Calculated properties

compound & symmetry & system & theory & remark & result & experiment \\
\hline
In4Ga4SSe7 & P1 & - & HISS+SOC & - & computed widest band gap in the vicinity of the Fermi level 1.733 eV; computed E_gap (HOMO-LUMO) 1.733 eV & - \\
Mg2CdZn2O5 & C2 & neutral Mg vacancy, 30-atom cell & HSE06 & - & computed widest band gap in the vicinity of the Fermi level 1.812 eV; computed E_gap (HOMO-LUMO) 0.135 eV; net spin magnetization integrated over the cell 2 Bohr magnetons; maximum site-projected spin moment 0.618 Bohr magnetons & - \\
LiZnBO3 & P-1 & Ge substituting for B (site 2 of 2), 1 in 8 & HSE06 & doubtful & computed widest band gap in the vicinity of the Fermi level 2.122 eV & - \\
IrP2 (iridium diphosphide) & P2_1/c & substitutional Sb on the P site (Sb_{P}) (site 2 of 2), with 6.25% antimony & r2SCANh & - & computed widest band gap in the vicinity of the Fermi level 1.053 eV; computed E_gap (HOMO-LUMO) 1.053 eV & undoped IrP2 (arsenopyrite, P21/c): optical gap = 1.0 eV (powder, 295 K, approximate, diffuse reflectance) \\
LiFeSn2O6 & C2/c & - & HSE06 & not the ground state & computed widest band gap in the vicinity of the Fermi level 3.402 eV; computed E_gap (HOMO-LUMO) 3.402 eV; maximum site-projected spin moment 4.155 Bohr magnetons & - \\
Ruddlesden–Popper Sr3Ti2O7 & I4/mmm & substitutional Mo on the Ti site (Mo_{Ti}), 1-in-4 replacement & HSE06 & doubtful: the moment doesn't fit the electron count, so bands are partly filled on this k-mesh & computed widest band gap in the vicinity of the Fermi level 2.356 eV; computed E_gap (HOMO-LUMO) 0.000 eV; net spin magnetization integrated over the cell 1.5 Bohr magnetons; maximum site-projected spin moment 1.076 Bohr magnetons & undoped Sr3Ti2O7 (I4/mmm): band gap = 3.14 eV (powder, UV-visible diffuse reflectance) \\
WMoSe3Te & Pmm2 & As substituting for Se (site 2 of 3), 1 in 12 & r2SCAN-L & - & computed widest band gap in the vicinity of the Fermi level 0.620 eV; computed E_gap (HOMO-LUMO) 0.000 eV & - \\
titania(B) & C2/m & substitutional vanadium on the Ti site (5-fold site), 1-in-12 replacement & HSE06 & - & computed widest band gap in the vicinity of the Fermi level 3.178 eV; computed E_gap (HOMO-LUMO) 3.178 eV; net spin magnetization integrated over the cell 1 Bohr magnetons; maximum site-projected spin moment 0.775 Bohr magnetons & TiO2 (TiO2 (B), C2/m): band gap = 3.0 eV (n-type) \\
wolframite-type magnesium molybdate & - & substitutional Zr on the Mo site (Zr_{Mo}), with 25% zirconium & WC & doubtful & computed widest band gap in the vicinity of the Fermi level 2.271 eV & undoped MgMoO4 (C2/m): band gap = 4.97 eV (single crystal, optical absorption edge) \\
CdI2 (cadmium(II) iodide) & - & substitutional Hg on the Cd site (Hg_{Cd}) in a sheet, 1-in-12 replacement & HSE03 & - & computed widest band gap in the vicinity of the Fermi level 2.603 eV; computed E_gap (HOMO-LUMO) 2.603 eV & - \\
Ga3Al3PSb5 & Pmm2 & - & HSE06 & - & computed widest band gap in the vicinity of the Fermi level 1.068 eV; computed E_gap (HOMO-LUMO) 1.068 eV & - \\
hexagonal β-CuCNS & - & - & r2SCAN0 & - & computed widest band gap in the vicinity of the Fermi level 4.272 eV; computed E_gap (HOMO-LUMO) 4.272 eV & band gap = 3.6 eV \\
RbH4VO2F4 & C2/c & neutral F vacancy (Vac_{F}) (site 2 of 2), 24 atoms per supercell & HSE06 & doubtful & computed widest band gap in the vicinity of the Fermi level 2.432 eV & - \\
CaTa4O11 & P6_322 & substitutional Se on the O site (Se_{O}) (site 3 of 3), 1-in-22 replacement & HSE06 & - & computed widest band gap in the vicinity of the Fermi level 3.123 eV; computed E_gap (HOMO-LUMO) 3.123 eV & undoped CaTa4O11 (P6322): band gap = 4.5 eV (optical transmission) \\
BeZn7Te8 & Amm2 & substitutional In on the Zn site (In_{Zn}) (site 1 of 4), 1-in-14 replacement & HSE06 & - & computed widest band gap in the vicinity of the Fermi level 1.562 eV; computed E_gap (HOMO-LUMO) 0.000 eV & - \\
MgMnHfSe4 & Imma & substitutional Bi on the Mn site (Bi_{Mn}), 1-in-4 replacement & HSE06 & doubtful: the moment doesn't fit the electron count, so bands are partly filled on this k-mesh & computed widest band gap in the vicinity of the Fermi level 0.966 eV; computed E_gap (HOMO-LUMO) 0.000 eV; net spin magnetization integrated over the cell 5 Bohr magnetons; maximum site-projected spin moment 4.589 Bohr magnetons & - \\